Calculated properties

When Li2Ga [Cmcm, #63] (biaxially strained by +1.5% in the (010) plane) is calculated with DFT (r2SCAN) (remark: doubtful), the b is 9.255 angstrom, the mean distance to the closest neighbouring atom is 2.643 angstrom, the shortest Li–neighbor distance in the first coordination shell is 2.655 angstrom and the out-of-plane strain normal to (010) is -0.878 %. In the lab, Li2Ga (Cmcm) shows a = 4.562, b = 9.542, c = 4.364 Å (X-ray diffraction, on the paper's own axes).
When PtPdNi2 [I4/mmm, #139] is calculated with EAM (force field), the stiffness matrix element C44 is 89.66 GPa, the Poisson's ratio (Hill) is 0.372, the longitudinal sound velocity v_l (polycrystalline) is 4.485 km s⁻¹, the transverse wave speed c_T in a polycrystalline solid is 2.022 km s⁻¹ and the elastic-constant Debye temperature T_D is 290.5 K.
We ran DFT (LDA) on FeNiS4 [P2/m, #10] (uniaxial [100] strain of +0.5%) and found that its theoretical energy gap is 0.00 eV.
When HfNb2O6 [P-3m1, #164] is calculated with DFT (LDA) (remark: doubtful), the near-Fermi-level density of states (DOS, window half-width ≈ 0.2 eV) is 0.249 states/eV per atom.
We ran PET-OMAD-S (machine-learned potential) on an atomically thin sheet of WTe2 and found that its mean 2D Young's modulus is 89.71 N/m.
When Cu2InGaO4 [P-3m1, #164] is calculated with PW91, the effective mass of electrons is 0.47 m_e.
We ran PBE+D3(BJ) on InGaTe2 [R3m, #160] and found that its ρ_calc is 5.663 g/cc, its mean distance to the closest neighbouring atom is 2.690 angstrom, its lattice parameter a is 4.187 angstrom, its lattice parameter c is 25.48 angstrom and its mean distance d_avg of the 3 nearest atoms from the Te site is 2.769 angstrom.
We ran DFT (r2SCAN) on an atomically thin sheet of PbGa2Te4 and found that its work function is 5.10 eV.
When TaNiAl2 [I-4m2, #119] is calculated with vdW-DF-C09 (remark: doubtful: it includes the strain energy of another functional's geometry), the formation energy is -0.20 eV atom⁻¹.
When InGaAl2O6 [R3, #146] is calculated with DFT-PBE, the static k value is 13.5.
When CdZnS2 [P3m1, #156] (uniaxial [0001] strain of +2%) is calculated with DFT-PBEsol, the volume is 22.1 Å^3/atom.
When rutile TiO2 [P42/mnm] (+3% biaxial strain in the (100) plane) is calculated with GW (G0W0@LDA), the theoretical energy gap is 2.97 eV. In the lab, unstrained TiO2 (rutile, P42/mnm) shows a band gap of 3.0 eV (bulk).
We ran CHGNet 0.3.0 (machine-learned potential) on HfNbO4 [R-3m] (+2.4% uniaxial strain along [0001]) and found that its strain energy per atom is 2.823 meV atom⁻¹ and its σ_uniaxial (tensile > 0) is 2.903 GPa.
We ran DFT-PBEsol on Zn3As2S2Cl8 [C2/m] and found that its harmonic mean of the directional hole effective masses is 2.124 m_e.
We ran SevenNet-0 (machine-learned potential) on InGaNSb [P3m1, #156] (remark: doubtful: it relaxed to a cell whose proportions differ from the given one's by over 8%) and found that its min. optical phonon freq. at Γ (imag. as negative) is 32.25 cm⁻¹.
When Pb6O [P-31c, #163] (biaxially strained by -3% in the (0001) plane) is calculated with revPBE, the theoretical energy gap is 0.00 eV.